Simulation summary

Crystal & Symmetry & System & Functional & Result & lab value \\
\hline
tetragonal SrAl$_2$C$_2$ (strontium aluminum carbide) & I4/mmm, tetragonal & - & r²SCAN & computed band gap 0.83 eV & - \\
trigonal Nb$_3$In$_2$C$_2$ (niobium indium carbide) & P$\bar{3}$m1, trigonal & - & r²SCAN & volume 15.8 Å³/atom & - \\
Pd2Sn3 & P63/mmc & (10-10) surface & r²SCAN & surface energy 0.78 J/m2 & - \\
Mg7Ge9O24 & P2 & - & an optimally tuned hybrid (PBE-based) & tuned share of exact exchange at short range 30.5 %; spread of the Wannier function that it's tuned on 6.59 Å² & - \\
orthorhombic La$_3$AlSe$_6$ (lanthanum aluminum selenide) & Cmc2$_1$, orthorhombic & - & r²SCAN & formation energy -2.03 eV/atom & - \\
PtHf7V8W4O48 & P1 & (010) surface, on: cation & r²SCAN & adsorption energy of CO on a metal or metalloid ion -1.94 eV & - \\
hexagonal Ti$_3$Ta$_2$Ir$_3$O (titanium tantalum iridium oxide) & P6$_3$/mcm, hexagonal & (10$\bar{1}$2)-oriented surface & PBEsol & surface energy 2.37 J/m2 & - \\
triclinic MgMo$_3$S$_4$ (magnesium molybdenum sulfide) & P1, triclinic & neutral S vacancy, S-rich & r²SCAN & formation energy 3.50 eV & - \\
rhombohedral Ra$_4$BaO$_5$ (radium barium oxide) & R$\bar{3}$m, rhombohedral & - & r2SCAN+rVV10 & net magnetic moment 0.00 μB/atom & - \\
Li3Sr2CuSi2O8 & P21212 & - & r²SCAN & density 4.05 g/cm³; energy above competing phases 51 meV/atom; cohesive energy 5.45 eV/atom & - \\
In2AsP & I-42d & - & HSE06 & computed least direct gap 0.91 eV; computed band gap with spin-orbit coupling 0.83 eV & - \\
monoclinic SrAgVO$_4$ (strontium silver vanadium oxide) & P2$_1$/c, monoclinic & - & HSE06 & computed band gap 4.12 eV & - \\
monoclinic BiVWO$_7$ (bismuth vanadium tungsten oxide) & P2$_1$, monoclinic & - & r2SCAN+rVV10 & shear modulus 51 GPa; Young's modulus 119 GPa & - \\
monoclinic CrV$_3$O$_9$ (chromium vanadium oxide) & C2/c, monoclinic & - & r²SCAN & shear modulus 31 GPa; Young's modulus 76 GPa & - \\
tetragonal Sc-Ru-Ga compound ScRu$_2$Ga(101) surface & P4/mmm, tetragonal & - & r²SCAN & work function 4.03 eV & - \\
cubic SrO (strontium oxide) & Pm$\bar{3}$m, cubic & - & r²SCAN & formation energy -2.60 eV/atom & SrO (Fm-3m): formation enthalpy -592 kJ/mol (298 K, Kubaschewski thermochemical tables) \\
chalcopyrite BeSiAs$_2$(101) surface & I$\bar{4}$2d, tetragonal & - & r2SCAN+rVV10 & surface energy 1.22 J/m2 & - \\
langbeinite-type W$_3$Mg$_2$Rb$_2$O$_{12}$ & - & - & r²SCAN & electron self-trapping energy 1.14 eV; depth of the self-trapped electron's level 2.71 eV; self-trapping energy of an electron on a metal or metalloid 1.14 eV & - \\
orthorhombic Hf$_3$GaSi$_2$ (hafnium gallium silicide) & Cmcm, orthorhombic & - & r²SCAN & net magnetic moment 0.00 μB/atom & - \\
orthorhombic Ni$_8$Cu$_3$Ga$_4$Ge$_4$ (nickel copper gallium germanide) & Amm2, orthorhombic & - & r²SCAN & density 8.21 g/cm³; energy above competing phases 82 meV/atom; cohesive energy 4.19 eV/atom; states at Fermi level 0.44 per eV per atom & - \\
trigonal Ir$_{11}$AgSn$_{10}$Te$_2$ (iridium silver tin telluride) & P$\bar{3}$m1, trigonal & - & r²SCAN & mean surface energy of the equilibrium shape 0.81 J/m²; share of the equilibrium shape on its main form of face 53 %; flatness of the equilibrium shape 2.07; elongation of the equilibrium shape 1; sphericity of the equilibrium shape 0.78; formation energy of a 5 nm particle -0.057 eV per atom & - \\
rhombohedral B$_{13}$C$_2$(0001) surface & - & - & r²SCAN & work function 5.26 eV & - \\
rhombohedral NaAlSnP$_2$ (sodium aluminum tin phosphide) & R3m, rhombohedral & - & r2SCAN+rVV10 & computed least direct gap 2.27 eV & - \\
cubic Y-Ni compound Y$_6$Ni$_{23}$ & Fm$\bar{3}$m, cubic & compare: mixture & RPBE & volume in RPBE 14.59 Å³ per atom; formation energy in RPBE -0.313 eV per atom; largest moment on an atom in RPBE 0.36 μB & - \\
monoclinic GeAs & C2/m, monoclinic & - & r²SCAN & bulk modulus 25 GPa & - \\
tetragonal Al$_4$SnTe$_4$ (aluminum tin telluride) & I$\bar{4}$, tetragonal & - & r²SCAN & net magnetic moment 0.00 μB/atom & - \\
trigonal InBO$_3$(11$\bar{2}$8) surface & P$\bar{3}$1c, trigonal & - & r²SCAN & surface energy 1.11 J/m2 & - \\
trigonal Zr$_{10}$N$_{11}$ (zirconium nitride) & P$\bar{3}$m1, trigonal & - & r²SCAN & net magnetic moment 0.00 μB/atom & - \\
orthorhombic Sr$_2$Pt$_8$As (strontium platinum arsenide) & Amm2, orthorhombic & (151)-oriented surface & r²SCAN & surface energy 1.34 J/m2 & - \\
Ruddlesden-Popper SnBa$_2$O$_4$ & I4/mmm, tetragonal & - & r²SCAN & volume 16.5 Å³/atom & volume 16.17 Å³/atom (diffraction) \\
orthorhombic La$_2$SrTeO$_7$ & Cmcm, orthorhombic & - & HSE06 & volume 15.3 Å³/atom & - \\
tetragonal ZnAlMoO$_4$ (zinc aluminum molybdenum oxide) & P$\bar{4}$m2, tetragonal & - & r²SCAN & electronic permittivity by r2SCAN 4.86 & - \\